Calculated properties

Ge4WO11(100) (space group P-1); r2SCAN meta-GGA; specific surface energy: 0.57 J/m2
Si4BC4P (space group R3m); HSE06 hybrid DFT; Nv*K* for holes (HSE06): 2.7; hole mass mh along the lowest-mass direction with the HSE06 hybrid functional: 0.47 m₀; smallest HSE06-calculated vertical energy distance from the hole band to the next band near the VB edge: 0.03 eV; assured hole Fermi surface complexity factor (HSE06): 2.7; assured hole DOS mass mdh calculated with the HSE06 hybrid functional: 1.37 m₀
Zr3O4 (space group Pmm2); r2SCAN meta-GGA; volume per atom: 12.1 Å^3/atom
CdSiO3 (space group C2/c); r2SCAN meta-GGA; B0: 87 GPa
In2Se3 (space group Cmc2_1); optB86b-vdW; net spin moment: 0.00 Bohr magnetons per atom
AgNiCoO4 (space group Pnma); HSE06 hybrid DFT (remark: without scattering by spins); HSE06 lattice thermal conductivity in the a direction at 300 K from the phonon BTE: 2.16 W/(m·K); b-axis lattice thermal conductivity at 300 K (HSE06, phonon BTE): 25.11 W/(m·K); lattice thermal conductivity along the c axis at 300 K (BTE, HSE06): 0.65 W/(m·K); average isotopically pure lattice thermal conductivity at 300 K (BTE, HSE06): 9.54 W/(m·K); lattice thermal conductivity along the most conductive direction at 300 K from the Boltzmann transport equation with HSE06: 25.11 W/(m·K)
Hg2AuPO4 (space group Pbam); r2SCAN meta-GGA; high-frequency relative permittivity used in polaron modelling: 5.24
HgGa2Te4 (space group P2_12_12_1); r2SCAN+rVV10; volume per atom: 31.9 Å^3/atom
Sr3SnS4 (space group R-3m); HSE06 hybrid DFT; HSE06 maximum zone-center phonon frequency without the non-analytical term correction: 273 1/cm; HSE06 IIR of the most intense line: 1173 km/mol per formula unit; volume-normalized sum of all IR mode intensities calculated with HSE06: 17.36 km/mol per Å³; relative contribution of the most intense peak to the total infrared intensity at the HSE06 level: 31 %
SrBeGe (space group P6_3/mmc); DFT (PBEsol); formation enthalpy: -0.39 eV/atom
BeGaBO4(103) (space group I-4); r2SCAN meta-GGA (remark: may be polar); specific surface energy: 1.50 J/m2
Mg4B6O12Te(411) (space group I-43m); r2SCAN meta-GGA; specific surface energy: 1.12 J/m2
CuBe3AlTe5(011) (space group P1); r2SCAN+rVV10; specific surface energy: 0.62 J/m2
CuCd2AlTe4 (space group I-42m); HSE06 with spin-orbit coupling; HSE06 direct–fundamental gap difference including SOC: 0.00 eV; HSE06 energy gap without minus with spin-orbit interaction: 0.27 eV
rock-salt RbH (space group Fm-3m); r2SCAN meta-GGA; calculated bandgap: 3.32 eV [experimental value: band gap 4.91 eV (powder, optical transmission)]
Na2AuAs (space group Cmcm), temperature: 600, bands: hse06, carriers: electrons, doping: 19; AMSET without the carriers' screening of phonons (r2SCAN's bands fitted to HSE06's, with spin-orbit coupling); electron mobility at 600 K (AMSET): 109 cm² V⁻¹ s⁻¹; electron mobility μe at 600 K along the second-highest-mobility axis (AMSET): 40 cm² V⁻¹ s⁻¹; relative contribution of polar optical phonons to electron scattering in the pure crystal at 600 K: 97 %; polar optical phonon scattering rate of electrons in the pure crystal at 600 K: 76.1 per ps; AMSET carrier mobility at an n-type doping level of 10¹⁹ cm⁻³ and T = 600 K: 96 cm² V⁻¹ s⁻¹; AMSET n-type conductivity at 600 K for n = 10¹⁹ cm⁻³: 154 S/cm
La2Y (space group Cmcm), spin-orbit: if heavy; isotropic Eliashberg theory in r2SCAN (remark: relaxed again to a volume 8% larger than its try's); superconducting critical temperature Tc (isotropic Migdal–Eliashberg, r2SCAN, with any spin–orbit coupling correction): 6.7 K
Y2InGa3O9 (space group P63cm), temperature: 300; r2SCAN meta-GGA; κph ∥ c (300 K, BTE, r2SCAN): 12.98 W/(m·K)
RaNiO(O2) (space group Cmc21); Boltzmann equation in r2SCAN+U (remark: without scattering by spins); r2SCAN+U anisotropy ratio (max/min) of the lattice thermal conductivity at 300 K: 2.1; lowest directional κL at 300 K (r²SCAN+U): 1.17 W/(m·K); average lattice thermal conductivity at 300 K from the Boltzmann transport equation with r2SCAN+U: 1.79 W/(m·K)
InGa2Se4 (space group Cc); r2SCAN+rVV10; volume per atom: 26.8 Å^3/atom
Gd2O2Te (space group I4/mmm); HSE06 hybrid DFT; calculated bandgap: 2.00 eV
Sc2Mg12N3 (space group P3m1); r2SCAN meta-GGA; formation enthalpy: -0.55 eV/atom
BaWO3F2 (space group P2_1); r2SCAN meta-GGA; volume per atom: 16.5 Å^3/atom
BaTaO2N (space group Pmc2_1); r2SCANh; calculated smallest direct gap: 2.66 eV; bandgap calculated with spin–orbit coupling (SOC): 2.54 eV; D_calc: 8.61 g/cm3; formation energy with respect to competing phases: -38 meV per atom [experimental value: BaTaO2N (cubic perovskite, Pm-3m): band gap 1.8 eV (powder, diffuse reflectance)]